| compound | symmetry | case | functional | volume [Å3/atom] | lab value |
|---|---|---|---|---|---|
| In4Se3S | Pm | - | r2SCAN+D3(BJ) | 28.9 | - |
| rhombohedral scandium gold oxide ScAuO2 | R-3m, No. 166 | - | LDA | 13.1 | - |
| orthorhombic intermetallic Pt5Pd | Cmmm, No. 65 | - | GGA-PBEsol | 14.9 | - |
| NbRh | P4/mmm | +0.8% biaxial strain in the (100) plane | SCAN | 15.6 | unstrained NbRh (P4/mmm): volume 15.38 Å³/atom (diffraction) |
| Cu2HgGeS2Te2 | Fmm2 | - | PET-OMat-S (machine-learned potential) | 24.9 | - |
| orthorhombic hafnium zirconium nitride Hf2ZrN | Cmmm, No. 65 | -1.2% uniaxial deformation along [010] | rMS-RPBEl | 17.5 | - |
| tetragonal molybdenum tungsten oxide MoWO4 | P4/mmm, No. 123 | - | r²SCAN | 10.0 | - |
| CuAu-type copper gallium disulfide | - | - | GGA-PBEsol | 18.3 | CuGaS2 (I-42d): volume 18.75 Å³/atom (diffraction) |
| trigonal titanium oxide Ti6O | P-31m, No. 162 | biaxially strained by +1% in the (11-20) plane | HSE | 15.2 | unstrained Ti6O (P-31m): volume 15.43 Å³/atom (diffraction) |
| 3R-molybdenum(IV) telluride | - | at 6 GPa | rev-vdW-DF2 | 23.1 | MoTe2 (P63/mmc) at ambient pressure: volume 24.96 Å³/atom (diffraction) |
| hexagonal intermetallic NbZr2 | P6/mmm, No. 191 | - | SevenNet-0 (machine-learned potential) | 21.2 | - |
| Sc4BiSb3S4 | I4mm | - | OFR2 | 22.4 | - |